Calculated properties

We ran r2SCAN on SrCaGe (Pnma) and found that its calculated least direct gap is 0.76 eV.
We ran HSE06 on wurtzite-kesterite Ag2ZnSiS4 and found that its calculated least direct gap is 3.04 eV, its calculated band gap with spin-orbit coupling is 2.92 eV, its density is 4.29 g/cm³ and its energy above competing phases is -20 meV/atom. Experiment gives it a band gap of 3.28 eV (monoclinic, direct), an optical gap of 3.28 eV (at an unstated temperature, by diffuse reflectance spectroscopy) and a density of 4.366 g/cm³ (monoclinic, calculated from X-ray cell).
When FeSb3O7 (P21) is calculated with HSE06, the calculated least direct gap is 2.66 eV.
We ran HSE06 on CrTaO4 (#109) and found that its calculated least direct gap is 3.78 eV. As measured, CrTaO4 (alloy, P42/mnm) has a band gap of 2.82 eV (UV-vis diffuse reflectance).
We ran HSE06 on Ba2La3Ti3NbO15 (P3c1) and found that its calculated least direct gap is 4.51 eV, its density is 6.13 g/cm³ and its energy above competing phases is 18 meV/atom.
We ran HSE06 on AgCd2InSe4 (#8) and found that its calculated least direct gap is 0.74 eV.
When Sr2ZnWO6 (#14) is calculated with HSE06, the calculated least direct gap is 4.78 eV and the calculated band gap with spin-orbit coupling is 4.50 eV.
When ZnHfN2 (#156) is calculated with HSE06, the calculated least direct gap is 3.73 eV.
We ran HSE06 on ZnGeAsP (#24) and found that its calculated least direct gap is 1.68 eV and its calculated band gap with spin-orbit coupling is 1.59 eV.
We ran HSE06 on Li2MgGeTe4 (I-4) and found that its calculated least direct gap is 2.15 eV, its calculated band gap with spin-orbit coupling is 1.69 eV, its density is 4.12 g/cm³ and its energy above competing phases is 4 meV/atom.
When NaNbN2 (#166) is calculated with HSE06, the calculated least direct gap is 2.22 eV.
We ran HSE06 on AgCuGeSe3 (#9) and found that its calculated least direct gap is 0.57 eV, its density is 5.59 g/cm³ and its energy above competing phases is 10 meV/atom.
When ZrSiO4 (#141) is calculated with PBE0, the calculated least direct gap is 7.56 eV, the calculated band gap with spin-orbit coupling is 7.27 eV, the density is 4.66 g/cm³ and the energy above competing phases is -22 meV/atom. When ZrSiO4 (I41/amd) is measured, the band gap is 6.5 eV (body-centred tetragonal, approximate experimental value) and the density is 4.7 g/cm³ (zircon, mineral).
We ran HSEsol on MgIn2SnAs4 (#121) and found that its calculated least direct gap is 0.89 eV, its calculated band gap with spin-orbit coupling is 0.78 eV, its density is 5.11 g/cm³ and its energy above competing phases is 0 meV/atom.
When ordered Mg0.5Zn0.5Te0.5S0.5 (#160) is calculated with HSE06, the calculated least direct gap is 2.42 eV and the calculated band gap with spin-orbit coupling is 2.12 eV.
When Cu2HgSiTe3Se (Cm) is calculated with HSE06, the calculated least direct gap is 0.82 eV, the density is 6.33 g/cm³ and the energy above competing phases is 15 meV/atom.